| Compound | Space group | Case | Theory | Remark | Atomic volume [Å^3/atom] | measured |
|---|---|---|---|---|---|---|
| Ir₂FeMo | P4/mmm | - | r2SCAN meta-GGA | - | 13.5 | - |
| CdZn4S2Se3 | Imm2 | -3% biaxial strain in the (100) plane | r2SCAN meta-GGA | - | 21.8 | - |
| Ni₂Sc₂Ge₃ | Cmcm | (001) in-plane biaxial strain of -1% | r2SCAN meta-GGA | - | 15.5 | - |
| Ag₃SbO₄ | P-43n | - | r2SCAN meta-GGA | - | 15.4 | - |
| MoTi₃C₄ | R-3m | - | PET-MAD-S 1.6 (machine-learned potential) | - | 10.2 | - |
| ordered Zr₀.₇₅Ti₀.₂₅Se₂ | Cmmm | - | r2SCAN meta-GGA | - | 25.8 | - |
| Al₆NP₄As | P3m1 | under 8 GPa | HSE06 hybrid DFT | - | 17.7 | - |
| NbRb₃O₄ | I-42m | - | HSE06 hybrid DFT | - | 24.6 | - |
| GaIn₃BSb₅ | R3m | uniaxial [0001] strain of -1% | DFT (PBEsol) | - | 29.8 | - |
| MnAl6 | Cmcm | - | TM | - | 14.8 | - |
| Fe₆Ba₂KAs₆ | C2/m | - | DFT (PBE) | - | 20.3 | - |
| PtAl | P4/mmm | - | DFT-LDA | - | 14.1 | - |
| Co₄IrRu | C2/m | - | SevenNet-l3i5 (machine-learned potential) | - | 12.8 | - |
| AlAu₆Ru | P4/mmm | - | DFT (PBEsol) | - | 16.3 | - |
| Fe₃YB₄O₁₂ | R32 | under 16 GPa | HSE06 hybrid DFT | - | 9.2 | - |
| PdSe₂ | Fd-3m | - | HSE06+D3(BJ) | - | 21.6 | PdSe2 (Pbca): volume = 21.20 Å³/atom (diffraction) |
| SiH₄ | I-43m | - | HSE06+D3 | doubtful: two programs disagree under rev-vdW-DF2 | 14.2 | - |
| shandite-type In₂Ni₃Se₂ | - | (0001) in-plane biaxial strain of +2% | r2SCAN meta-GGA | - | 17.6 | - |
| MoO₃ | Cmcm | uniaxial [010] strain of -0.5% | rev-vdW-DF2 | - | 12.7 | unstrained MoO3 (Pnma): volume = 12.68 Å³/atom (293 K, diffraction) |
| AlV₃ | P4/mmm | - | DFT (PBEsol) | - | 13.5 | - |
| ordered Ge₀.₅Si₀.₅C | R3m | - | rev-vdW-DF2 | - | 11.7 | - |
| ScLiTe₂ | Imm2 | - | PET-MAD-S 1.6 (machine-learned potential) | - | 26.0 | - |
| SnZnSSe | P63mc | - | SCAN | - | 27.4 | - |
| Sn₂AgCo | P-3m1 | - | DFT (PBEsol) | - | 19.1 | - |
| Co₃V | P6₃/mmc | (0001) in-plane biaxial strain of -3% | MEAM (force field) | - | 10.8 | unstrained Co3V (P6/mmm): volume = 11.21 Å³/atom (diffraction) |
| Ir₄Fe₁₁Mn | Pm-3m | (001) in-plane biaxial strain of +0.8% | r2SCAN meta-GGA | - | 12.9 | - |
| MnMg₃O₄ | Pmmm | (010) in-plane biaxial strain of -1.6% | r2SCAN meta-GGA | - | 9.5 | - |
| SrMg2Ag2 | I4/mmm | - | HSE06 hybrid DFT | - | 25.5 | - |
| SnCuMn | I4mm | under 8 GPa | r2SCAN meta-GGA | - | 15.3 | - |
| AlTeS | P2₁/c | - | DFT (PBEsol) | - | 22.8 | - |
| ordered In₀.₅Al₁.₅SeTe₂ | Imm2 | - | PET-OMat-S (machine-learned potential) | - | 26.2 | - |
| C₃₄H₄₂N₆NiS₄ | P-1 | under 1.5 GPa | rev-vdW-DF2 | doubtful: the cell isn't fully relaxed | 8.9 | C34H42N6NiS4 (P-1) at ambient pressure: volume = 10.96 Å³/atom (296 K, diffraction) |